DFT results

## Li3Mn2PuSe6 [#12]
r²SCAN results
atomic volume: 20.8 Å^3/atom

## GaMn2V [#123]
r²SCAN results
atomic volume: 14.1 Å^3/atom
experiment: GaMn2V (Fm-3m): volume 14.15 Å³/atom (diffraction)